DFT results

Experiment gives Rh (Fm-3m) a volume of 13.75 Å³/atom (diffraction). Rh was studied in DFT-PBEsol, where its V/N equals 13 A^3/atom.
Rh5CrV2 (Amm2, no. 38) (Amm2 ordering, 50% unlike pairs) was studied in PET-OMat-S (machine-learned potential), where its energy per atom referenced to the Amm2-ordered phase with 100% unlike pairs equals 31.63 meV per atom.
Within vdW-DF-cx, Al6AuCuLa6Si4 (P-62m, no. 189) (+4.5% (0001) biaxial strain) is found to have a density of states within about 0.4 eV of the Fermi energy of 0.502 states/eV per atom.
Ni2Au3Ca (P6/mmm, no. 191) (same cell size and shape as BaAu3Ni2) was studied in vdW-DF-cx, where its density of states within about 0.2 eV of the Fermi energy equals 0.742 states/eV per atom and its maximum atom-resolved spin moment equals 0.000 μB.
Within DFT-PBEsol, Ge3Sn2SeTe4 (Cm, no. 8) (remark: doubtful: it relaxed to a cell whose proportions differ from the given one's by over 8%) is found to have a V/N of 27 A^3/atom.
Sr2FeAsO6 (I4/m) (spins alternating (101) planes) was studied in DFT-PBEsol, where its energy at which optical absorption first reaches 10 per micrometre equals 1.725 eV, its optical reflectivity at a wavelength of 589 nm equals 31.36 %, its RI at 589 nm equals 2.847, its optical extinction coefficient at a wavelength of 589 nm equals 1.338, its RI at 193 nm equals 2.086 and its optical extinction coefficient at a wavelength of 193 nm equals 0.291.
Within HSE06+BSE, Ca3WO6 (P21/c) (+2.4% uniaxial strain along [100]) is found to have a binding energy E_bind of the lowest momentum-direct exciton of 1.284 eV, an optical gap (lowest bright exciton) of 4.026 eV, an energy at which optical absorption first reaches 10 per micrometre of 3.938 eV, an optical reflectivity at a wavelength of 589 nm of 13.38 % and a RI at 589 nm of 2.154.
Pb5Sr3O8 (I4mm, no. 107) (same cell size and shape as Ba3Pb5O8) was studied in DD-r2SCANH, where its energy at which optical absorption first reaches 10 per micrometre equals 3.549 eV, its optical reflectivity at a wavelength of 589 nm equals 16.17 %, its RI at 589 nm equals 2.345, its optical extinction coefficient at a wavelength of 589 nm equals 0.000, its RI at 193 nm equals 2.161 and its optical extinction coefficient at a wavelength of 193 nm equals 1.425.
InAlN2 (P3m1) was studied in DFT-r2SCAN, where its V/N equals 13 A^3/atom.
Sn2AuPd9 (P-3m1, no. 164) was studied in MACE-MPA-0 (machine-learned potential), where its V/N equals 16 A^3/atom.
Within DFT-r2SCAN, Ta4Zr2TiHfGe4 (P4mm, no. 99) (+2% uniaxial deformation along [100]) is found to have a V/N of 18 A^3/atom.
Pd9MoTa2 (P4/mmm, no. 123) (+3.6% (001) biaxial strain) was studied in MVS, where its magnetization M equals 0.3 μB/atom.
Within GW (G0W0@r2SCAN), C28H32ZnO9 (C2, no. 5) is found to have a theoretical band gap of 5.0 eV.
Within DFT-PBEsol, Al2Pt3Mg3 (Immm, no. 71) is found to have an E_form of -0.8 eV/atom.
Pb5SnSeTe5 (Pm, no. 6) was studied in DFT-PBEsol, where its V/N equals 32 A^3/atom.
Li7Mg5Ni4Ag2 (Cm) (+0.5% biaxial strain in the (001) plane) was studied in DFT-r2SCAN, where its a equals 17.94 Å, its unit-cell edge length b equals 4.432 Å, its unit cell dimension c equals 7.498 Å, its ρ equals 3.778 g/cm³, its average nearest-neighbor distance equals 2.608 Å and its shortest Ni nearest-neighbour distance equals 2.547 Å.